Experiment gives AuAg3Te2 (cubic petzite, I4132) a band gap of 0.58 eV (powder, 300 K, UV-Vis-NIR diffuse reflectance). DFT-HSE06 gives triclinic AuAg3Te2 [P-1] a calculated least direct gap of 0.95 eV.
r²SCAN+U predicts that monoclinic Mn3Cu2O8 [C2/m] has a calculated least direct gap of 0.37 eV.